TaCu3 (space group Fm-3m)
functional: r2SCAN
volume: 13.1 Å³/atom

Ca1 Sb1 (space group No. 194), +1.5% biaxial strain in the (0001) plane
functional: r2SCAN
remark: doubtful: the k-mesh, or the interpolation on it, may be too coarse
energy relative to the unstrained cell: 4.328 meV/atom
mean in-plane stress, positive in tension: 1.339 GPa

Ge6 Hf1 Ni6 (space group No. 191)
functional: r2SCAN
bulk modulus: 168 GPa

ordered Ag2Se0.5S0.5 (space group No. 166)
functional: r2SCAN
volume: 20.1 Å³/atom

Co1 Nb3 Ni2 Si3 (space group No. 156), on the lattice of V3CoNi2Si3
functional: r2SCAN
mean distance to the nearest neighbour: 2.288 Å
mean distance from the Nb site to its 10 nearest neighbours: 2.671 Å

ordered Nb3Mo0.25W0.75 (space group No. 139), -0.5% biaxial strain in the (001) plane
functional: MACE-MPA-0 (machine-learned potential)
volume: 17.5 Å³/atom

MgScAg2 (space group P4/mmm)
functional: HSE06
volume: 19.4 Å³/atom

Hf4 Rh1 Zr1 (space group No. 123), +1% uniaxial strain along [001], other dimensions held
functional: r2SCAN
mean distance to the nearest neighbour: 2.970 Å
shortest distance from Rh to its first shell of neighbours: 2.812 Å
longest distance from Rh to its first shell of neighbours: 2.812 Å

Cd2 Mg1 S3 (space group No. 156)
functional: PBEsol
lattice constant a: 4.086 Å
lattice constant c: 9.973 Å
density: 3.977 g/cm³
mean distance to the nearest neighbour: 2.484 Å

Co1 Mn1 Sn1 Ti1 (space group No. 216)
functional: BEEF-vdW
elastic constant C44: 102.4 GPa
Poisson's ratio (Hill average): 0.261
longitudinal speed of sound in a polycrystal: 6.082 km/s
transverse speed of sound in a polycrystal: 3.457 km/s
elastic Debye temperature: 474.1 K

Br2 I2 Ti1 (space group No. 65), +5.4% shear strain between [001] and [100]
functional: CAM-B3LYP
calculated smallest direct gap: 4.015 eV

Na1 O3 Sb1 (space group No. 63), +1% uniaxial strain along [010]
functional: LAK
remark: doubtful
hole mass (harmonic mean over directions): 1.484 m_e

LuCuNiGe2 (space group I-4m2)
functional: MACE-MPA-0 (machine-learned potential)
remark: without LO-TO splitting
highest zone-center phonon frequency: 238 cm-1

Ir1 La4 O7 (space group No. 12), -4.5% uniaxial strain along [010]
functional: r2SCAN
volume: 15.3 Å³/atom

C10H10I2CdN6O2 (space group No. 2)
functional: rVV10
hole mass (harmonic mean over directions): 0.827 m_e
shear modulus (Hill average): 5.26 GPa
Young's modulus (Hill average): 14.17 GPa
Poisson's ratio (Hill average): 0.346

W4CoGaS8 (space group F-43m)
functional: MACE-MPA-0 (machine-learned potential)
remark: without LO-TO splitting
highest zone-center phonon frequency: 524 cm-1

O2 S1 (space group No. 135)
functional: GAM
median energy of the optical transitions: 8.342 eV

Co4 Ir1 (space group No. 12)
functional: PBEsol
shortest distance from Co to its first shell of neighbours: 2.418 Å
longest distance from Co to its first shell of neighbours: 2.573 Å

Al3 Ga3 N7 Sc1 (space group No. 8), -4.5% uniaxial strain along [010]
functional: r2SCAN
lattice constant a: 10.56 Å
lattice constant b: 3.034 Å
lattice constant c: 9.773 Å
density: 4.627 g/cm³
mean distance to the nearest neighbour: 1.903 Å
shortest distance from Sc to its first shell of neighbours: 2.029 Å

Ba2UAg2S5 (space group C2/m)
functional: PBEsol
net magnetic moment: 0.20 μB/atom

V2Co3Ni (space group C2)
functional: TM
remark: doubtful
volume: 11.1 Å³/atom

Fe3 Ir1 (space group No. 194), +3% biaxial strain in the (0001) plane
functional: MACE-MPA-0 (machine-learned potential)
volume: 13.1 Å³/atom

Al3 Pt5 (space group No. 65)
functional: TM
density of states within about 0.2 eV of the Fermi level: 0.310 states/eV per atom

Mg2 O6 Sb1 Y1 (space group No. 146)
functional: LDA
formation energy: -2.92 eV/atom

In5BAs6 (space group Pm), +2% biaxial strain in the (001) plane, other dimensions held
functional: PET-OMAD-S (machine-learned potential)
energy relative to the unstrained cell: 8.107 meV/atom
mean in-plane stress, positive in tension: 2.464 GPa

Al2 Ga1 N3 (space group No. 44)
functional: TASK
onset of strong absorption (10 per μm): 5.681 eV
reflectance at 589 nm: 11.62 %
refractive index at 589 nm: 2.035
extinction coefficient at 589 nm: 0.000
refractive index at 193 nm: 2.530
extinction coefficient at 193 nm: 0.244
observed: Al2 Ga1 N3 (alloy, P63mc): refractive index = 2.211 (film, along c, prism coupling at 632.8 nm)

Cl6 Cs1 In1 V1 (space group No. 149), spins up-down-up-down
functional: PBEsol
net magnetic moment: 0.00 μB/atom

Cd2Zn2Se3Te (space group C2)
functional: MN15-L
hole mass (harmonic mean over directions): 0.277 m_e

Ag1 Au3 In3 Pd2 (space group No. 189), at 5 GPa
functional: vdW-DF3-opt1
volume: 17.3 Å³/atom

Au3 Co2 Cu5 Fe2 (space group No. 8)
functional: PBEsol+DMFT
calculated band gap: 0.00 eV

Ni7 Si1 (space group No. 187)
functional: PBEsol
lowest optical phonon at the zone centre (negative if imaginary): 94.85 cm⁻¹

Ag1 As1 C2 Mn4 (space group No. 187)
functional: HSE06
net magnetic moment: 1.78 μB/atom